DFT results

With DFT-r2SCAN, we obtain for Y2Pt4AuGe3 (P-4m2) a mean atomic volume of 19 Å3/atom.

Calculations on DL-alanine (C3H7NO2) with r2SCAN+rVV10 yield a mean atomic volume of 8 Å3/atom. As measured, it has a volume of 8.13 Å³/atom (293 K, diffraction).